Computed values

crystal, symmetry, case, method, result, measured
ZrTe2, P-3m1, -, PBE+D3(BJ), energy of formation -0.89 eV/atom, "formation enthalpy -294.1 kJ/mol (powder, 298.15 K, fluorine combustion calorimetry)"
monoclinic CoNiSi2, "P21, monoclinic", -, r2SCAN, density of states within about 0.2 eV of the Fermi level 0.385 states/eV per atom, -
hexagonal CaHgAs, "P-62m, hexagonal", -, revPBE+D3(BJ), density of states within about 0.4 eV of the Fermi level 0.381 states/eV per atom, -
TaSnS2Se2, P3m1, "Cl substituting for Se (next to 3 Ta), 25% Cl", rev-vdW-DF2, density of states within about 0.4 eV of the Fermi level 0.375 states/eV per atom, -
rhombohedral BiRuO3, "R3c, rhombohedral", -, SevenNet-l3i5 (machine-learned potential), volume 12.8 Å³/atom, -
CoNiSi4, R-3m, -, PET-OMat-S (machine-learned potential), volume 13.0 Å³/atom, -
orthorhombic PtPdNi2(110) slab, "Pmmm, orthorhombic", 8.7 Å film, PBE, work function 5.16 eV, -
rhombohedral ordered Ge0.125Si0.875, "R3, rhombohedral", "Si-site Al (site 1 of 3), under -1.5% of biaxial strain in the (0001) plane ({111} on the underlying cubic axes), 1 in 28", PBE, substitution energy 0.24 eV, -